Simulation summary

1. RhAl (P63/mmc): PBEsol density of states within about 0.2 eV of the Fermi energy 0.664 states/eV per atom, mean Fermi velocity ⟨vF⟩ 5.098 10⁵ m/s, G_VRH 75.10 GPa, VRH-averaged elastic modulus E 198.9 GPa, c11 278.8 GPa, c12 102.1 GPa
2. hR3-calcium disilicide, external pressure of 2 GPa: PBEsol ΔV/V0 -2.841 %
3. rhombohedral NaAsCO (R3m): PBEsol cell volume per atom 29.8 Å^3/atom
4. cubic TaWMo2 (Fm-3m): r²SCAN bulk modulus B 269 GPa
5. tetragonal InScAl2N4 (I-4): PET-MAD-S 1.6 (machine-learned potential) E_f -1.27 eV per atom
6. α-zirconium: r²SCAN cell volume per atom 23.5 Å^3/atom [measured: volume = 23.28 Å³/atom (diffraction)]
7. rock-salt strontium monosulfide: PBEsol frequency of the highest optical mode at Γ in the computed cell 217.9 cm⁻¹
8. SrSn2P2 (P-3m1): PET-OMat-S (machine-learned potential) (remark: doubtful: the cell is unstable against strain in DFT) c11 50.63 GPa, c12 60.88 GPa, c13 16.49 GPa, c33 70.02 GPa, c44 17.64 GPa